Computed values

| Formula | Symmetry | System | Method | Result | lab value |
|---|---|---|---|---|---|
| In3AlAs2Bi2 | Cm | on the lattice of Ga3AlAs2Bi2 | DFT-PBE | mean distance to the nearest neighbour 2.543 Å; mean distance from the In site to its 4 nearest neighbours 2.686 Å | - |
| B2 RuSc | Pm3̄m, no. 221 | - | DFT-PBEsol | density of states within about 0.2 eV of the Fermi level 0.931 states/eV per atom; mean Fermi velocity 5.129 10⁵ m/s; melting point 1867 K | melting point = 2033 K (thermal analysis and Pirani-Alterthum method) |